Computed values

[r2SCAN meta-GGA] AlGaIn₂S₆ in No. 146: formation enthalpy = -0.85 eV atom⁻¹
[DFT (PBEsol)] Tl₂Te₅ in No. 87: average volume per atom = 33.4 Å^3/atom
[RPBE] AlB₂P₃(112̄0) slab in No. 156, slab thickness = 8.5 Å: theoretical direct gap Eg,dir = 0.827 eV
[PW91] wurtzite CuI in P63mc: average volume per atom = 29.0 Å^3/atom [measured: volume = 28.51 Å³/atom (diffraction)]
[DFT (PBEsol)] AlIn3N4 in P-43m, Fe substituting for Al, 1 in 4: substitution energy = 3.68 eV
[DFT (PBE)] PbSi2C3 in Imm2, Ga substituting for Si, 1 in 10 (remark: doubtful): net spin magnetic moment per cell = 0.489 μB, maximum local spin moment = 0.056 μB
[PET-OMat-S (machine-learned potential)] BeGeAs2 in P3m1, neutral Be vacancy, 36-atom cell, from the pure elements: energy of formation = 2.10 eV
[r2SCAN meta-GGA] TiHfZr₂Ba₄O₁₂ in No. 107, N dopant on an O site (N(O)) (site 5 of 5), N doping level: 4.17%: net spin magnetic moment per cell = 1 μB, maximum local spin moment = 0.526 μB